First-principles data

Task: estimate the G0W0 and the Bethe-Salpeter equation, for the lowest exciton, which may be dark or indirect result for monoclinic MoAg2I4O14 (space group C2/c, no. 15) (r2SCAN-optimized structure) (remark: estimated for the indirect exciton, with the direct one at 3.58 eV).
Answer: theoretical optical gap 3.43 eV

Experiment gives InAgSe2 (I-42d) a band gap of 1.24 eV (chalcopyrite, 300 K).
Task: estimate the r²SCAN+rVV10 with independent particles and G0W0's gap, where absorption reaches 1 per μm result for tetragonal InAgSe2 (r2SCAN+rVV10 optimized structure).
Answer: theoretical optical gap 1.16 eV

Measurements on WAg2O4 (Pnn2) find an optical gap of 3.22 eV (at an unstated temperature, on a commercial sample).
Task: estimate the G0W0 and the Bethe-Salpeter equation, for the lowest exciton, which may be dark or indirect result for orthorhombic WAg2O4 (space group Pnn2, no. 34) (r2SCAN-optimized structure).
Answer: theoretical optical gap 2.86 eV